First-principles data

Compound  Symmetry  Theory  Calculated energy gap [eV]  experiment
MoZn5  Cmmm  r2SCAN  0.0  -
LiI  P6_3mc  HSE06  5.5  LiI (P63mc): optical gap 6.12 eV (film, exciton spectrum)
CoNb3(PO4)6  P1  r2SCAN+U  1.9  -
Sr3HfV2O9  C2  HSE06  2.2  -
K2ZnSbH  P2_1/m  HSE06  2.4  -
C15H24CrN3  R3  HSE06  4.7  -
RbNaPdAs  P2_1/m  HSE06  0.0  -
Zn2Si2As3P  C2  GW (G₀W₀@r2SCAN)  1.9  -
Ca3Ga3Ge2  Cmcm  r2SCAN  0.0  -
C12H12MnN10O2  P2_1/c  HSE06  3.2  -
LaMoO4Br  Pc  HSE06  3.1  -
Ni2PdPt  Cmmm  r2SCAN  0.0  -